Calculated properties

We ran DFT-PBE on CuPt-ordered AlAs2Ga (+1.5% uniaxial strain along [1-100]) and found that its lattice parameter a is 4.110 angstrom, its length of lattice vector c is 19.87 angstrom, its ρ is 4.269 g/cc, its mean NN distance is 2.490 angstrom, its shortest center-to-vertex distance in the Ga coordination polyhedron is 2.501 angstrom and its maximum first-shell bond length around gallium is 2.513 angstrom.

We ran DFT-PBE on FeGaO3 [R32, #155] (+2.4% biaxial strain in the (11-20) plane) (remark: not the ground state) and found that its lattice parameter a is 5.176 angstrom, its length of lattice vector c is 14.08 angstrom, its ρ is 5.419 g/cc, its mean NN distance is 1.968 angstrom, its shortest center-to-vertex distance in the Ga coordination polyhedron is 1.947 angstrom and its maximum first-shell bond length around gallium is 2.174 angstrom. Measurements on unstrained FeGaO3 (Pna21) find a density of 5330 kg/m³.

When anti-Ruddlesden-Popper OP2Sr4 is calculated with DFT-PBE, the lattice parameter a is 4.824 angstrom, the length of lattice vector c is 16.03 angstrom, the ρ is 3.813 g/cc, the mean NN distance is 2.705 angstrom, the shortest center-to-vertex distance in the P coordination polyhedron is 3.029 angstrom and the maximum first-shell bond length around phosphorus is 3.473 angstrom. As measured, OP2Sr4 (I4/mmm) has a = 4.794 Å.

When AgNiO2Rb [Cccm, #66] is calculated with PBE+U, the lattice parameter a is 9.514 angstrom, the lattice constant b is 10.31 angstrom and the length of lattice vector c is 6.825 angstrom.

When AlLaO3 [Imma, #74] (+2.4% biaxial strain in the (001) plane) is calculated with DFT-r2SCAN, the lattice parameter a is 5.484 angstrom, the lattice constant b is 7.747 angstrom, the length of lattice vector c is 5.307 angstrom, the ρ is 6.301 g/cc, the mean NN distance is 2.032 angstrom and the shortest center-to-vertex distance in the O coordination polyhedron is 1.915 angstrom. In the lab, unstrained AlLaO3 (rhombohedral perovskite, R-3c) shows a density of 6.51 g/cm³.

We ran DFT-PBEsol on AgAs4Cu3S4 [Pm, #6] (-1% biaxial strain in the (001) plane) and found that its lattice parameter a is 5.439 angstrom, its lattice constant b is 3.756 angstrom, its length of lattice vector c is 11.54 angstrom, its ρ is 5.116 g/cc, its mean NN distance is 2.278 angstrom and its shortest center-to-vertex distance in the Cu coordination polyhedron is 2.246 angstrom.

We ran DFT-PBE on Y2Ni5Cu5 [Pmmm] and found that its lattice parameter a is 3.962 angstrom, its lattice constant b is 4.992 angstrom and its length of lattice vector c is 8.615 angstrom.

When CdHgZn2Se4 [P3m1] (+3% biaxial strain in the (0001) plane) is calculated with DFT-PBEsol, the lattice parameter a is 4.259 angstrom, the length of lattice vector c is 13.43 angstrom, the ρ is 5.978 g/cc, the mean NN distance is 2.533 angstrom, the shortest center-to-vertex distance in the Cd coordination polyhedron is 2.625 angstrom and the maximum first-shell bond length around cadmium is 2.634 angstrom.

We ran DFT-PBE on Ni4PbZn [P-6m2, #187] and found that its lattice parameter a is 4.252 angstrom, its length of lattice vector c is 5.218 angstrom, its ρ is 10.31 g/cc and its mean NN distance is 2.453 angstrom.

When Al6Co [I4/mmm, #139] is calculated with DFT-PBEsol, the lattice parameter a is 2.782 angstrom, the length of lattice vector c is 26.73 angstrom, the ρ is 3.545 g/cc and the mean NN distance is 2.640 angstrom.

When GaInO3 [R-3, #148] (+0.5% biaxial strain in the (0001) plane) is calculated with DFT-r2SCAN, the lattice parameter a is 5.264 angstrom, the length of lattice vector c is 14.08 angstrom, the ρ is 6.856 g/cc, the mean NN distance is 1.993 angstrom, the shortest center-to-vertex distance in the Ga coordination polyhedron is 1.963 angstrom and the maximum first-shell bond length around gallium is 2.075 angstrom.

When h-BN [P63/mmc] is calculated with rVV10, the lattice parameter a is 2.516 angstrom, the ρ is 2.266 g/cc and the mean NN distance is 1.452 angstrom. Experimentally, it has a = 2.5, c = 6.7 Å (hexagonal) and a density of 2.27 g/cm³ (h-BN).